Calculated properties

DFT (PBEsol) predicts that Ge5Si2C (P3m1, no. 156) (uniaxially strained by +1.5% along [11-20], zero transverse strain) has a computed energy gap of 0.00 eV.
r2SCAN+D3(BJ) gives ScSbSe3 (P21/m) (-2% uniaxial strain along [100]) (remark: without LO-TO splitting) an ω_max(Γ) of 269 cm-1.
PET-OMat-S (machine-learned potential) predicts that orthorhombic ruthenium diboride has a formation enthalpy of -0.27 eV per atom.
PET-MAD-S 1.6 (machine-learned potential) gives Ga3InSb4 (R3m, no. 160) a V/N of 30.4 Å³/atom.
Experiment gives unstrained Si3N4 (P63/m) a highest zone-centre phonon of 1047 cm⁻¹ (Raman). r2SCAN meta-GGA predicts that gamma-silicon nitride (Fd-3m, no. 227) ((111) plane strained biaxially by +1%) (remark: without LO-TO splitting) has an ω_max(Γ) of 958 cm-1.
r2SCAN meta-GGA predicts that MnAl5 (P-62m) (+0.5% biaxial strain in the (0001) plane) has a V/N of 14.2 Å³/atom.
HSE06 hybrid DFT gives SnRu3Zr2 (P-3m1, no. 164) a computed energy gap of 0.75 eV.
DFT-LDA predicts that MoZrSe4 (P-6m2, no. 187) has an elastic stiffness coefficient c44 of 7.87 GPa and a Hill-averaged Poisson ratio of 0.314.
DFT (PBEsol) predicts that PbZrBa2O6 (Fm-3m, no. 225) (uniaxially strained by +1% along [111], zero transverse strain) (remark: without LO-TO splitting) has an ω_max(Γ) of 734 cm-1.
r2SCAN meta-GGA predicts that TaTiGe (P4/nmm, no. 129) has a DOS within ~0.4 eV of EF of 0.574 states/eV per atom and a highest zone-center phonon frequency of the computed cell of 277.0 cm-1.
BEEF-vdW predicts that MgRbAsBr5Cl (P1, no. 1) has a formation enthalpy of -1.31 eV per atom.
PBEsol+D3 predicts that CuLi2RbSe2 (I4mm, no. 107) has a formation enthalpy of -0.92 eV per atom.
r2SCAN+D3(BJ)-ATM gives ZrCa6Se8 (Fm-3m, no. 225) ((111) plane strained biaxially by -1.2%) a computed Eg (direct) of 1.962 eV.
As measured, FeNi (P4/mmm) has a = 2.533, c = 3.582 Å (tetrataenite, tetraauricupride type, primitive tetragonal cell, Z=1). As measured, FeNi (tetrataenite, P4/mmm) has a density of 8.28 g/cm³. r2SCAN meta-GGA gives L10 FeNi (P4/mmm, no. 123) a unit-cell parameter a of 2.521 angstrom, a lattice parameter c of 3.531 angstrom, a D_calc of 8.477 g/cm^3, an average nearest-neighbour interatomic distance of 2.509 angstrom, a d_min(Fe–first shell) of 2.509 angstrom and a d_max from Fe to its first coordination shell of 2.521 angstrom.
HSE06 hybrid DFT gives MnAlTe (F-43m) (remark: not the ground state) a lowest zone-center optical phonon frequency (negative if imaginary) of -108.8 cm-1.
r2SCAN meta-GGA gives V3Ti2C4 (C2/m, no. 12) (pressure: 8 GPa) (remark: without LO-TO splitting) an ω_max(Γ) of 773 cm-1.